First-principles data

MoVS$_{4}$ in P$\bar{6}$m2, hexagonal by rev-vdW-DF2 => volume 17.4 Å³/atom
rutile TiO$_{2}$ in P4$_{2}$/mnm, tetragonal, -1% isotropic strain within the (001) plane by PET-OMat-S+D3(BJ) (machine-learned potential) => volume 10.4 Å³/atom [measured: unstrained TiO2 (P42/mnm): volume = 10.41 Å³/atom (diffraction)]
NbSTe in P-6m2 by PBE+D3(BJ) => volume 21.5 Å³/atom
FePtNi6 in P4/mmm, +1% uniaxial strain along [100] by EAM (force field) => volume 11.2 Å³/atom
Al$_{5}$PAs$_{4}$ in R3m, rhombohedral by GGA-PBE => volume 23.0 Å³/atom
ZnAl$_{2}$ in P$\bar{3}$m1, trigonal by LDA => volume 15.2 Å³/atom
RuCo$_{2}$Si$_{6}$ in P$\bar{3}$m1, trigonal, -1% isotropic strain within the (11$\bar{2}$0) plane by LDA => volume 12.8 Å³/atom
Fe$_{2}$PtNi$_{9}$ in Cmmm, orthorhombic by PET-OMat-S (machine-learned potential) => volume 11.4 Å³/atom